Calculated properties

Q: What does DFT-r2SCAN give for Zr4S5O3 (Pm)?
A: The density is 4.221 g/cm³, the mean distance to the nearest neighbour is 2.285 Å, the lattice constant a is 6.799 Å, the lattice constant b is 3.462 Å, the lattice constant c is 9.688 Å and the β of the conventional cell is 98.54 °.

Task: estimate the DFT (LDA) result for a sheet of beta-GaS (P63/mmc) (1 layer).
Answer: ionization potential 6.49 eV
In the lab, GaS (P63/mmc) shows an ionisation energy of 6.5 eV (ultraviolet photoemission in ultrahigh vacuum).

Q: What does DFT-PBE give for a neutral Si-site vacancy (V_Si) in low cristobalite (silicon dioxide) (O-rich limit, 24-atom supercell) (remark: doubtful: it includes the strain energy of another functional's geometry)?
A: The formation energy is 7.12 eV.

Q: What does HSEsol give for a neutral As interstitial in InGa3As4 (P-43m) (32-atom cell)?
A: The theoretical widest gap near the Fermi level is 0.278 eV, the theoretical gap between filled and empty levels is 0.278 eV, the net spin moment of the cell is 1 μB and the largest spin moment on one atom is 0.144 μB.
In the lab, In0.25Ga0.75As (alloy, F-43m) shows a band gap of 1.18 eV (film, strained on GaAs, optical measurement).